Simulation summary

DFT (PBEsol) run on Sn₂CSi₅ in Cmm2, orthorhombic finished: E_form = 0.34 eV/atom
HSE12s run on InAlB2P4 in Pm finished: calculated Eg (direct) = 0.934 eV
r2SCAN meta-GGA run on Zr3Zn in Pmmm (remark: doubtful) finished: ⟨vF⟩ = 2.643 10⁵ m/s
r2SCAN meta-GGA run on Cs₂SeI₄ in I4/mmm, tetragonal, -3% isotropic strain within the (001) plane finished: min. optical phonon freq. at Γ (imag. as negative) = 12.39 cm-1, ε∞ (isotropic average) = 3.808, directionally averaged long-wavelength refractive index = 1.952
HSE06 hybrid DFT run on L10 NiPt in P4/mmm, tetragonal finished: density of electronic states g(E) within roughly 0.4 eV on either side of the Fermi level = 0.362 states/eV per atom, DOS spin polarization near EF = -33.59 %, maximum atom-resolved spin moment = 1.317 Bohr magnetons [lab value: Ni0.5Pt0.5 (alloy, Fm-3m): ordered moment 0.28 μB (for Ni, magnetic diffuse neutron scattering)]
DFT (PBEsol) run on cesium rubidium potassium antimonide (CsRbKSb) in F4̄3m, cubic finished: compression modulus = 13 GPa
r²SCAN+D3(BJ) run on aluminum gallium phosphide (Al₃GaP₄) in Amm2, orthorhombic finished: ε∞ (isotropic average) = 7.545, directionally averaged long-wavelength refractive index = 2.747
vdW-DF-cx run on SrAgIn intermetallic in C2/m, monoclinic finished: mean atomic volume = 27.0 Å^3/atom
HSE06 hybrid DFT run on YCuOTe in P4/nmm, tetragonal, at 5 GPa finished: mean atomic volume = 17.6 Å^3/atom
DFT (PBEsol) run on scandium telluride (ScTe) in P6₃/mmc, hexagonal, biaxially strained by +1.6% in the (0001) plane, cell otherwise fixed finished: density of electronic states g(E) within roughly 0.2 eV on either side of the Fermi level = 0.575 states/eV per atom, E_strain = 5.657 meV atom⁻¹, direction-averaged in-plane stress σip (positive for tension) = 2.226 GPa
r2SCAN meta-GGA run on Mg₃TiAg₄ intermetallic in P4/mmm, tetragonal finished: mean atomic volume = 17.8 Å^3/atom
HSE06 hybrid DFT run on HfCo₃Zn₂ intermetallic in P4/mmm, tetragonal (remark: doubtful: the cell isn't fully relaxed) finished: mean atomic volume = 14.8 Å^3/atom
r2SCAN meta-GGA run on Rb₂TeO₄ in I4̄2m, tetragonal finished: me* = 0.75 m_0
HSE06 hybrid DFT run on SrTiPt₂Sn intermetallic in I4̄m2, tetragonal finished: density of electronic states g(E) within roughly 0.2 eV on either side of the Fermi level = 0.567 states/eV per atom, VRH shear modulus G = 25.48 GPa, Hill-averaged Young's modulus = 70.99 GPa, C11 = 130.6 GPa, C12 = 92.55 GPa, C13 = 99.60 GPa
r2SCAN meta-GGA run on La₄Ni₃PtBi₄ intermetallic in P4̄3m, cubic finished: mean atomic volume = 25.9 Å^3/atom
MACE-MPA-0 (machine-learned potential) run on Zr₃PtCu₂Al₃ intermetallic in P6̄2m, hexagonal finished: mean atomic volume = 17.3 Å^3/atom
PBEsol+DMFT run on palladium germanide (PdGe) in P2₁3, cubic finished: long-time d-shell moment in the paramagnet (maximum over sites) = 0.022 Bohr magnetons, max. d-shell μ_inst = 0.758 Bohr magnetons, QP mass enhancement = 1.016
PET-OMAD-S (machine-learned potential) run on InAl₃AsBi₃ in R3m, rhombohedral finished: E_form = 0.03 eV/atom
r2SCAN meta-GGA run on rutile-type RuO₂, +3% isotropic strain within the (110) plane finished: cell parameter a = 4.517 Å, c lattice constant = 3.201 Å, mass density = 6.774 g cm⁻³, average distance from each atom to its closest neighbor = 1.959 Å, d_min(O–first shell) = 1.922 Å, longest center-to-vertex distance in the O coordination polyhedron = 2.041 Å [lab value: unstrained RuO2 (P42/mnm): a = 4.49, c = 3.106 Å; unstrained RuO2 (tetragonal, P42/mnm): density 6970 kg/m³ (298 K)]
r2SCAN meta-GGA run on molybdenum silicide (Mo₂Si) in I4/mmm, tetragonal finished: E_form = -0.16 eV/atom
HSE06 hybrid DFT run on zirconium silicide (Zr₃Si₅) in P6̄2m, hexagonal (remark: without LO-TO splitting) finished: maximum zone-center phonon frequency (no LO-TO splitting) = 434 cm-1
r2SCAN meta-GGA run on indium copper oxide (InCu₃O₂) in R3̄m, rhombohedral, at 15 GPa finished: ρλ product along [001] = 64.95 10⁻¹⁶ Ω m²
HSE06 hybrid DFT run on scandium aluminum gallium nitride (Sc₄AlGaN₂) in P6̄m2, hexagonal finished: calculated band gap = 0.00 eV
RPA@r²SCAN run on NaLi2O3 in R32 finished: E_form = -1.37 eV/atom